Computed values

HSEsol predicts that ordered Ta0.5Nb1.5AsBi (Pmm2, #25) has a calculated band gap of 0.00 eV.

MACE-MPA-0 (machine-learned potential) gives AuAlSe2 (P-3m1, #164) a lowest optical phonon at the zone centre (negative if imaginary) of -54.33 cm⁻¹.

PBE+D3(BJ) predicts that ordered AlSe0.75S0.25 (P3m1, #156) has a calculated band gap of 1.23 eV.

PET-MAD-S 1.6 (machine-learned potential) predicts that CaTi2O5 (Pmmn, #59) (5 GPa) has a volume of 11.7 Å³/atom.

optB88-vdW predicts that 1T-TiTe2 has a volume of 28.4 Å³/atom. In the lab, TiTe2 (P-3m1) shows a volume of 26.76 Å³/atom (diffraction).

PBE+D3(BJ) predicts that demicheleite-(Cl) (BiSCl) (Pnma, #62) (-4.5% strain applied along the [010] axis) has a longest distance from Bi to its first shell of neighbours of 2.925 Å and a mean transverse strain of 1.599 %.

PBEsol0 gives HfS2 (P63/mmc, #194) a calculated smallest direct gap of 2.384 eV.

GGA-PBEsol gives SnGe2Te3 (P1, #1) (P1 atomic arrangement with 56% mixed pairs) a formation energy of -0.15 eV/atom.

r2SCAN+D3(BJ) predicts that W3SnSe3Te5 (Pm, #6) has a formation energy of -0.11 eV/atom.

GGA-PBE predicts that BaS2 (C2/c, #15) (shear strain of +4.5% between the [100] and [010] directions) (remark: without LO-TO splitting) has a highest zone-center phonon of 455 cm-1. In experiments on BaS2 (C2/c), the highest zone-centre phonon is 474 cm⁻¹ (nanostructure, Raman).

GGA-PBE gives ZnFeSe2 (P-4m2, #115) (remark: not the ground state) a magnetic moment of 0.99 μB/atom.

r2SCAN+D3(BJ) predicts that MoReS2Te2 (P-6m2, #187) has a volume of 21.6 Å³/atom.

AM05 predicts that BaGeO3 (Amm2) has a lowest optical phonon at the zone centre (negative if imaginary) of 93.00 cm⁻¹.

GGA-PBEsol gives Fe2Co5Ni (P4/mmm, #123) (+2% [001] uniaxial strain, lateral dimensions fixed) a density of states within about 0.2 eV of the Fermi level of 1.129 states/eV per atom, a spin polarisation near the Fermi level of -65.62 %, a largest spin moment on one atom of 2.409 μB, an energy relative to the unstrained cell of 3.702 meV/atom and a uniaxial stress, positive in tension of 5.839 GPa.

r²SCAN predicts that kyanite (Al2SiO5) (P-1) (at 4.5 GPa) has an electron effective mass of 0.42 m_e.

PET-OMat-S (machine-learned potential) predicts that TiW3N2 (Imm2) has a volume of 12.2 Å³/atom.

PBE+D3(BJ) gives NbPI (P-6m2, #187) a volume of 21.5 Å³/atom.

GGA-PBE predicts that PbSi5N8 (R-3m, #166) has an electron effective mass of 0.30 m_e.

rev-vdW-DF2 gives TiMo3Se3Te5 (P3m1) (+1.5% biaxial strain in the (0001) plane) a calculated band gap of 0.00 eV.

HSE06@PBE predicts that MgGeN2 (I-42d, #122) has a calculated band gap of 3.91 eV. Experimentally, MgGeN2 (Pna21) has a band gap of 4.28 eV (film, optical transmittance).

LDA gives Na3AsSe3 (P213, #198) an electron effective mass of 1.74 m_e.

MACE-MPA-0+D3(BJ) (machine-learned potential) predicts that InTe (P63/mmc, #194) has a lowest optical phonon at the zone centre (negative if imaginary) of 16.55 cm⁻¹.

PBE+D3(BJ) predicts that LiSbO2 (P4mm, #99) has a static dielectric constant of 14.9.

GGA-PBE gives B20 CoSi (P213, #198) a volume of 10.9 Å³/atom.